DFT results

- CsCl-type TiBe, neutral titanium-on-beryllium antisite, 64-atom cell: r2SCAN meta-GGA average nearest-neighbor outward relaxation at the defect site 0.078 Å, largest displacement magnitude among host-lattice atoms 0.078 Å
- (010)-oriented AlGaS2Se surface (Cm), 7.5 Å film: r2SCAN meta-GGA ionization potential (IP) 6.27 eV
- 3R β-CuCNS: GW (G₀W₀@r2SCAN) calculated widest DOS gap near the Fermi level EF 3.281 eV, calculated energy of the lowest unoccupied state relative to the highest occupied state 3.281 eV [expt.: band gap = 3.6 eV (beta, hexagonal (rhombohedral), powder, UV-visible absorption)]
- (100)-oriented Ag3SiTe4 surface (I-42m), 9.2 Å film: DFT (PBEsol) (remark: doubtful) DOS near EF (about ±0.2 eV) 0.249 states/eV per atom
- (010)-oriented InHg2AgS4 surface (Cm), 6.2 Å film: MS-PBEl ionization potential (IP) 5.46 eV
- In4CdMgO8 (R3m), neutral indium vacancy (4-fold site), 28-atom cell, from the pure elements: r2SCAN meta-GGA defect formation enthalpy ΔHf 8.51 eV
- kesterite Cu2ZnSnSe4 (I-4), Sc substituting for Sn, 1 in 5: SevenNet-0 (machine-learned potential) ΔE_sub -2.36 eV
- AlLaB2O6 (R-3), calcium dopant on a lanthanum site, 1 in 4: HSE06 hybrid DFT calculated widest DOS gap near the Fermi level EF 6.939 eV, calculated energy of the lowest unoccupied state relative to the highest occupied state 0.000 eV, net spin magnetisation per cell 1 Bohr magnetons, largest local spin magnetic moment μ_spin 0.069 Bohr magnetons
- TaFeSr2O6 (Fm-3m), fluorine dopant on an oxygen site, 1 in 24: HSE06 hybrid DFT (remark: not the ground state; doubtful: the run may have ended in a false, metastable or unconverged electronic or spin state) calculated widest DOS gap near the Fermi level EF 2.481 eV, calculated energy of the lowest unoccupied state relative to the highest occupied state 0.000 eV, largest local spin magnetic moment μ_spin 4.114 Bohr magnetons [expt.: TaFeSr2O6 (alloy, Pnma): band gap = 2.08 eV (nanostructure, diffuse reflectance)]
- Sn6AgSr (P4/mmm): r2SCAN meta-GGA lattice parameter along the a axis 4.815 Å, lattice parameter c 10.29 Å, mass per unit volume 6.317 g/cm3, nearest-neighbor distance averaged over all atoms 3.075 Å, mean interatomic distance between strontium and its 16 nearest neighbouring atoms 3.959 Å
- Nb3Te4 (P6_3/m), selenium dopant on a tellurium site (6-fold site), 1 in 16: HSE06 hybrid DFT DOS near EF (about ±0.4 eV) 0.287 states/eV per atom
- PbO (P4/nmm), rhenium dopant on a lead site, 1 in 16: r2SCAN+rVV10 (remark: doubtful) net spin magnetisation per cell 2.852 Bohr magnetons, largest local spin magnetic moment μ_spin 2.177 Bohr magnetons
- (100)-oriented Pt4Ti surface (Imma), 7.9 Å film: DFT (PBEsol) DOS near EF (about ±0.2 eV) 0.803 states/eV per atom
- Mn2Al (I4/mmm), (110) surface, 9.7 Å film: r2SCAN meta-GGA DOS near EF (about ±0.2 eV) 0.821 states/eV per atom
- MgPt5Ga (P4/mmm), neutral Mg vacancy, 28-atom cell: r2SCAN meta-GGA average nearest-neighbor outward relaxation at the defect site -0.062 Å, largest displacement magnitude among host-lattice atoms 0.067 Å
- Pd2Ge (P31m), silver dopant on a germanium site (site 2 of 2), 1 in 9: DFT (PBEsol) DOS near EF (about ±0.4 eV) 0.329 states/eV per atom
- AgH3NBr (P2_1/m), carbon dopant on a nitrogen site, 1 in 12: r2SCAN meta-GGA calculated widest DOS gap near the Fermi level EF 1.534 eV, calculated energy of the lowest unoccupied state relative to the highest occupied state 1.031 eV
- GaAl2InP3As (Pm): HSE06 hybrid DFT calculated VBM–CBM gap 2.16 eV
- (110)-oriented SnAuMg2 surface (P4/mmm), 13.8 Å film: HSE06 hybrid DFT DOS near EF (about ±0.2 eV) 0.293 states/eV per atom
- (110)-oriented NaO surface (Cmce), 6.4 Å film: DFT (PBEsol) electron affinity (EA) 1.29 eV
- PtLa2Ge3 (Pmm2), lutetium dopant on a lanthanum site (next to 10 Ge and 2 Pt), 1 in 8: r2SCAN-L DOS near EF (about ±0.4 eV) 0.434 states/eV per atom
- (001)-oriented BaAs3 surface (P2_1/c), 8.5 Å film: DFT-LDA electron affinity (EA) 3.42 eV
- GaPt2Mg (P6_3/mmc): OFR2 DOS near EF (about ±0.4 eV) 0.388 states/eV per atom
- Pt5Ni (Cmmm), (010) surface, 11.6 Å film: HSE06 hybrid DFT DOS near EF (about ±0.2 eV) 0.631 states/eV per atom, electron spin polarization in an energy window around EF -1.38 %, largest local spin magnetic moment μ_spin 1.521 Bohr magnetons